Formula & Space group & Case & Functional & Remark & Result & lab value \\
\hline
Co$_{2}$NiCu$_{3}$Sn$_{6}$ & R-3 & - & HISS & - & electronic density of states near the Fermi level (within about 0.4 eV) 0.371 states/eV per atom; energy relative to the composition-weighted average of NiCuSn$_{2}$ and CoCuSn$_{2}$ in their P-3m1 forms 0.438 meV atom⁻¹ & - \\
In$_{4}$AlP$_{4}$As & Imm2 & +3% biaxial strain parallel to (010), zero out-of-plane strain & GGA-PBEsol & without LO-TO splitting & highest-frequency Γ mode without LO–TO splitting 365 1/cm & - \\
Al$_{2}$PtPd & P4/mmm & - & MS1 & - & formation energy from the elements -1.0 eV/atom & - \\
Ta$_{4}$Nb$_{3}$ & P6/mmm & -2.4% equibiaxial strain in (0001) & MACE-MPA-0 (machine-learned potential) & without LO-TO splitting & highest-frequency Γ mode without LO–TO splitting 345 1/cm & - \\
hexagonal perovskite Ba$_{5}$Ta$_{4}$O$_{15}$ & - & +3% biaxial strain parallel to (0001), zero out-of-plane strain & r2SCAN meta-GGA & - & total energy per atom referenced to zero strain 25.04 meV atom⁻¹; mean in-plane stress σ$_{∥}$ (positive = tensile) 8.606 GPa & - \\
KZrF$_{5}$ & Immm & - & SG4 & - & theoretical direct band gap 6.118 eV & - \\
NbVAu$_{2}$ & P4/mmm & - & HSE03 & - & electronic density of states near the Fermi level (within about 0.2 eV) 0.727 states/eV per atom; avg. Fermi velocity v$_{F}$ 4.308 10⁵ m/s & - \\
A15 V$_{3}$Ge & Pm-3n & - & HSE12s & - & theoretical energy gap 0.0 eV & band gap = 0 eV (a metal, no gap) \\
calcium oxide & Cmcm & - & MACE-MPA-0+D3(BJ) (machine-learned potential) & - & volume 15 Å³ per atom & CaO (Fm-3m): volume = 13.95 Å³/atom (298 K, diffraction) \\
InAl$_{2}$AsSb$_{2}$ & P3m1 & - & HSE06 hybrid DFT & - & single-crystal elastic constant C13 29.89 GPa; single-crystal elastic constant C33 113.0 GPa; single-crystal elastic constant C44 27.68 GPa; Voigt-Reuss-Hill Poisson ratio ν$_{VRH}$ 0.264; hardness (Vickers, empirical estimate) 4.699 GPa; longitudinal sound speed in the polycrystalline material 4.562 km/s & - \\
YScGe$_{2}$O$_{7}$ & C2 & - & HSE06 hybrid DFT & - & calculated density 4.502 g/cm^3; ⟨d$_{NN}$⟩ 1.820 angstrom; lattice parameter a 6.794 angstrom; b lattice parameter 8.860 angstrom; c-axis length 4.896 angstrom; lattice parameter β (conventional cell) 101.8 deg & - \\
CdHg2Zn2S5 & R3m & - & mTASK & - & theoretical direct band gap 1.478 eV & - \\
Ti2SnGeO8 & Cmmm & - & DFT-LDA & doubtful: it includes the strain energy of another functional's geometry & formation energy from the elements -2.7 eV/atom & - \\
CaCuSb & P6$_{3}$/mmc & - & PBEsol+D3 & - & volume 22 Å³ per atom & volume = 23.29 Å³/atom (diffraction) \\
TiNiGe & Pnma & -1% uniaxial strain along [010] & MACE-MPA-0 (machine-learned potential) & - & volume 14 Å³ per atom & - \\
Hf$_{3}$TiRh$_{4}$Sb$_{4}$ & P-43m & - & PET-OMat-S (machine-learned potential) & - & B$_{0}$ 133 GPa & - \\